DFT results

| crystal | space group | system | measured | functional | remark | result |
|---|---|---|---|---|---|---|
| monoclinic ScTi7Mo2Al6 | C2, no. 5 | - | - | r2SCAN | doubtful: it includes the strain energy of another functional's geometry | ΔE_mix vs. I4/mmm Sc4MoAl3 and I4/mmm Ti4MoAl3 -0.446 meV per atom |
| orthorhombic Pd14CuBi | Amm2, no. 38 | neutral point defect v_{Pd} (site 4 of 7), 32-atom cell, from the pure elements | - | r²SCAN+SOC | doubtful: it includes the strain energy of another functional's geometry | E_form 1.31 eV |
| orthorhombic Sc2Ag3Ga2 | Cmmm, no. 65 | (110) surface, 12.0 Å film | - | HLE17 | - | density of states within about 0.2 eV of the Fermi energy 0.623 states/eV per atom |
| tetragonal ordered MgSn0.5Si0.5P2 | I-4, no. 82 | (100) surface, 8.7 Å film | - | HSE06 | - | calculated smallest valence-to-conduction band gap at the same k-point 1.628 eV |
| orthorhombic strontium zincate | Pnma, no. 62 | - | SrZnO2 (Pnma): band gap 3.95 eV (nanostructure, optical absorption edge) | HSE12 | - | calculated bandgap 4.35 eV |
| tetragonal MnFeGa | I4mm, no. 107 | neutral point defect v_{Ga}, 27-atom cell | - | PBEsol | doubtful | mean outward displacement of first-shell atoms from the defect site -0.032 Å; largest host-atom relaxation distance 0.116 Å |
| monoclinic LaY5Bi6 | C2/m, no. 12 | (010) surface, 6.7 Å film | - | PBEsol | - | density of states within about 0.2 eV of the Fermi energy 0.629 states/eV per atom |
| hexagonal Zr3Pt2PdZn3 | P-62m, no. 189 | - | - | MACE-MPA-0 (machine-learned potential) | - | elastic modulus C44 51.74 GPa; Voigt-Reuss-Hill Poisson ratio ν_VRH 0.364; longitudinal sound speed in the polycrystalline material 4.193 km s⁻¹; transverse sound velocity vt of the polycrystalline aggregate 1.937 km s⁻¹; Debye characteristic temperature from elastic data 248.7 K |